DFT results

the pyrite-type CoTe2 (110) surface (4.4 Å thick) was studied in DFT (PBE), where its work function φ equals 4.64 eV.
Ta substituting for Os (Ta_Os) in OsO2 (P42/mnm) (1 of 8 replaced) was studied in revPBE, where its DOS within ~0.4 eV of EF equals 0.532 states/eV per atom.
the InAlO3 (11-20) surface (R3c) (7.8 Å thick) was studied in DFT (PBE), where its E_vac − E_CBM equals 4.81 eV.
A neutral N vacancy (V_N) (site 1 of 3) in In3AlN3P (Pm) (supercell size: 32 atoms, reference: pure elements) was studied in PET-OMAD-S (machine-learned potential), where its E_f equals 1.66 eV.
Within revPBE, MgSnAs2 (R3m) (remark: doubtful: it includes the strain energy of another functional's geometry) is found to have an E_f of -0.24 eV per atom.
HfSiO4 (I41/amd) was studied in PET-OMat-S+D3(BJ) (machine-learned potential), where its cell volume per atom equals 10.8 Å³/atom. In experiments on it, the volume is 10.73 Å³/atom (diffraction).
Within MACE-MPA-0 (machine-learned potential), Hf3GeSi4O16 (P1) is found to have a cell volume per atom of 17.7 Å³/atom.
the rutile TiO2 (100) surface (9.3 Å thick) was studied in DFT (PBE), where its surface energy equals 0.60 J m⁻². Measurements on TiO2 (rutile, P42/mnm) find a mean surface energy of 2.2 J/m² (anhydrous surface).